formula & symmetry & system & experimental value & method & calculated min. direct gap [eV] \\
\hline
rock-salt PbSe & - & at 4 GPa & PbSe (rocksalt, Fm-3m) at ambient pressure: smallest direct gap 0.29 eV (300 K) & DFT-HSE06 & 0.507 \\
Mg$_2$Cd$_3$S$_5$ & No. 44 & - & - & DFT-HSE06 & 2.779 \\
TeO2 & C2 & -3% biaxial strain in the (100) plane & unstrained TeO2 (alpha-TeO2 (paratellurite), P41212): smallest direct gap 3.79 eV (powder, diffuse reflectance spectroscopy) & DFT-r2SCAN & 3.636 \\
NaBaScWO$_6$ & No. 216 & - & - & DD-PBE0 & 3.967 \\
In$_5$Al$_2$As$_4$P$_3$ & No. 160 & - & - & MGGAC & 1.579 \\
Cu$_4$SiGeS$_6$ & No. 8 & - & - & TASK & 0.262 \\
Al$_2$CS & No. 122 & - & - & DFT-HSE06 & 2.533 \\
RbNaZnS$_2$ & No. 15 & - & - & DFT (LDA) & 2.115 \\